crystal  space group  system  measured  functional  remark  formation energy [eV per atom]
TiCo2AsP  P3m1, #156  superlattice period 1 + 1  -  HSE06  doubtful: it includes the strain energy of another functional's geometry  -0.46
Zr6CdIn  Pm-3, #200  superlattice period 1 + 1  -  PBEsol  -  -0.22
Mg4RhNiAuAg  R3m, #160  superlattice period 1 + 1  -  PBEsol  -  -0.33
SrMg2Ge2  I4/mmm, #139  -  -  r2SCAN  -  -0.53
LaCuAuGa2  I-4m2, #119  -  -  BLYP  doubtful: it includes the strain energy of another functional's geometry  -0.46
HfTiInGa  P4mm, #99  -  -  HSE06  -  -0.35
TiNbAl2  P4/mmm  2 + 2 superlattice  -  PET-OMat-S (machine-learned potential)  -  -0.35
YRh  P63/mmc, #194  -  YRh (Pm-3m): formation enthalpy = -0.789 eV/atom (298 K, high temperature calorimetry)  PBEsol  -  -0.69
MoCo3Ni4  I4/mmm, #139  -  -  PBEsol  -  0.00
LaNiCuSi2  P4/nmm  -  -  r2SCAN  -  -0.71
RhIn2  P4/mmm, #123  -  -  PBEsol  -  -0.32
Ca4LaLuGe2N2  P4/mmm, #123  superlattice period 2 + 2  -  LAK  doubtful: it includes the strain energy of another functional's geometry  -0.98
ZrPt  Cmcm  -  formation enthalpy = -190 kJ/mol  PBEsol  -  -1.10
Pt3Rh3Mg4In2  Pmma, #51  superlattice period 2 + 2  -  r2SCAN  -  -0.67
MgMnSe2  P4/mmm  3 + 3 superlattice  -  PET-OMat-S (machine-learned potential)  not the ground state  -0.80
Co3Ru3Al5Ge  Cmm2, #35  superlattice period 1 + 1  -  MACE-MPA-0 (machine-learned potential)  -  -0.57
Sr3CaCuAgSb2  Pm  2 + 2 superlattice  -  mBEEF  doubtful: it includes the strain energy of another functional's geometry  -0.67
NbN  P-62m, #189  -  NbN (phase not stated): formation enthalpy = -236.4 kJ/mol (298.15 K)  HSE06  doubtful: it includes the strain energy of another functional's geometry  -1.34
Co3Cu  Imm2, #44  -  -  PBEsol  -  0.12
TiIrRh  P2/m  1 + 1 superlattice  -  MACE-MPA-0 (machine-learned potential)  -  -0.71
TiNbCoNiCu2  P-3m1, #164  superlattice period 2 + 2  -  rev-vdW-DF2  doubtful: it includes the strain energy of another functional's geometry  -0.09
NpAl2  P6/mmm, #191  -  -  MACE-MPA-0 (machine-learned potential)  -  -0.11
V3Mo3Si2  R-3, #148  superlattice period 2 + 2  -  r2SCAN  -  -0.50
Ti3V3MoFe  R-3, #148  superlattice period 2 + 2  -  MACE-MPA-0 (machine-learned potential)  doubtful: it relaxed to a cell whose proportions differ from the given one's by over 8%  -0.03
Hf4Mo  C2/m, #12  -  -  HSE06  doubtful: it includes the strain energy of another functional's geometry  0.07
ZrPtCuIn  P42/mmc, #131  -  -  MACE-MPA-0 (machine-learned potential)  -  -0.54
BaSrMgZnN  Pmm2, #25  superlattice period 2 + 2  -  HSE06  -  -0.24
reidite (ZrSiO4)  I41/a  -  ZrSiO4 (I41/amd): formation enthalpy = -2035 kJ/mol (powder, 298 K, oxide melt solution calorimetry)  AM05  -  -3.19
Co2Al2SiGe  P4mm  1 + 1 superlattice  -  PET-OMat-S (machine-learned potential)  -  -0.40
α-TiAu  -  -  -  LDA  doubtful: it includes the strain energy of another functional's geometry  -0.48
Ir2Ni4Al2C  P4/mmm, #123  -  -  r2SCAN  -  -0.38
Mg4PdPtCu6  R-3m  1 + 1 superlattice  -  MACE-MPA-0 (machine-learned potential)  -  -0.32